DFT results

PBEsol gives FeCoB (110) in Fmmm, #69 (3.5 Å film) a work function of 4.49 eV.

PBE gives Br incorporated on the Te sublattice (Br$_{Te}$) in a sheet of Sc$_4$SSe$_3$Te$_2$ (1 in 4) (remark: doubtful) a work function of 5.17 eV.

In experiments on CrSi2 (C40, P6222), the work function is 3.9 eV. rSCAN predicts that the (0001) face of CrSi$_2$ (chromium disilicide) in P6$_4$22, #181 (8.4 Å film) has a work function of 4.23 eV.

optB88-vdW predicts that a sheet of MoReS4 in Cm (2 layers) has a work function of 4.71 eV.

Experiment gives the (111) surface of CeB6 (Pm-3m) a work function of 2.71 eV (single crystal, (111) face, thermionic emission). PBEsol predicts that the (111) face of CeB$_6$ (cerium hexaboride) in Pm$\bar{3}$m, #221 (7.1 Å film) has a work function of 4.25 eV.

r2SCAN gives the (001) surface of Pt2Mo-type VNi2 in Immm (15.0 Å film) a work function of 4.93 eV.

As measured, Ti (P63/mmc) has a work function of 4.16 eV (thermionic). PBEsol predicts that fcc titanium (111) (4.7 Å film) has a work function of 4.38 eV.

PBEsol predicts that YPtGa (10$\bar{1}$0) in P$\bar{6}$2m, #189 (18.9 Å film) has a work function of 3.37 eV.

PBE predicts that the (11-20) surface of NiCu2Al4 in R3m (4.1 Å film) has a work function of 4.21 eV.

PBE predicts that Hf$_2$Mo$_2$CN (100) in Cmmm, #65 (13.9 Å film) has a work function of 3.70 eV.

RPBE gives a (10-10) film of Sr (about 7 Å thick, with Ba for the outermost Sr) a work function of 2.29 eV.

LDA gives the (11$\bar{2}$0) face of NbP (niobium phosphide) in P$\bar{6}$m2, #187 (9.9 Å film) a work function of 4.36 eV.

PBEsol predicts that the (001) surface of CoNiAl2 in P21 (18.3 Å film) has a work function of 4.54 eV.

PW91 predicts that the (0001) surface of Cu3Ga in P63/mmc (6.4 Å film) has a work function of 4.66 eV.

r2SCAN predicts that the (100) surface of LaScGe in I4/mmm (4.3 Å film) has a work function of 2.90 eV.

PBEsol predicts that the (100) surface of Co2Sb in P4/nmm (7.4 Å film) has a work function of 4.60 eV.

LDA predicts that an isolated sheet of WAsBr in P6$_3$mc, #186 (2 layers) (remark: doubtful) has a work function of 6.03 eV.

r2SCAN predicts that the (110) surface of B2 CoAl in Pm-3m (10.0 Å film) has a work function of 4.93 eV.

LDA predicts that HfPtGe$_2$ (010) in Pmn2$_1$, #31 (11.5 Å film) has a work function of 3.83 eV.

LDA gives BaCr$_2$As$_2$ (101) in I4/mmm, #139 (3.8 Å film) (remark: not the ground state; doubtful) a work function of 3.88 eV.

When Bi (rhombohedral, R-3m) is measured, the work function is 4.34 eV. PBE predicts that bismuth-I (11$\bar{2}$0) (11.5 Å film) has a work function of 4.23 eV.

optB88-vdW predicts that Fe$_2$PtNi (110) in Pmmm, #47 (4.2 Å film) has a work function of 4.81 eV.

PBEsol gives the (001) surface of Ag2Se in P212121 (11.5 Å film) a work function of 5.01 eV.

Experimentally, the (111) surface of Rh (Fm-3m) has a work function of 5.2 eV (single crystal, (111) face). vdW-DF-C09 predicts that the (111) surface of Rh in Fm-3m (6.6 Å film) has a work function of 5.09 eV.